DFT results

CdI2-type SiS2 (#164) / BEEF-vdW / V/N 20 Å³/atom; vs measured: SiS2 (I-42d): volume 21.34 Å³/atom (diffraction)
B19 WIr (Pmma), +0.8% biaxial strain in the (001) plane / r2SCAN+SOC / V/N 15 Å³/atom; vs measured: unstrained WIr (Pmma): volume 14.78 Å³/atom (diffraction)
tetragonal Nb2Ni (#140), +1.6% (100) biaxial strain / HSE06 / mean density of states in a window of roughly ±0.2 eV centred on E_F 0.827 states/eV per atom / strain energy 6.089 meV atom⁻¹ / half-trace of the in-plane stress tensor (compression negative) 3.976 GPa
rhombohedral In3Al2P2As3 (#160) / r2SCAN / softest optical mode frequency at q = 0 (negative if unstable) 37.26 cm⁻¹
tetragonal B2PAs (#115), at 4 GPa / HSE06 / computed energy gap 1.8 eV
orthorhombic Rb2Au2Se3S (#38) / PET-OMat-S (machine-learned potential) / enthalpy of formation -0.6 eV/atom
L12 Pt3In, +1.6% (111) biaxial strain / HSE06 / computed energy gap 0.0 eV; vs measured: unstrained Pt3In (Cu3Au type, Pm-3m): band gap 0 eV (a metal, no gap)
tetragonal Ag2GaBO4 (#82), +0.75% (001) biaxial strain / MACE-MPA-0+D3(BJ) (machine-learned potential) / softest optical mode frequency at q = 0 (negative if unstable) 64.91 cm⁻¹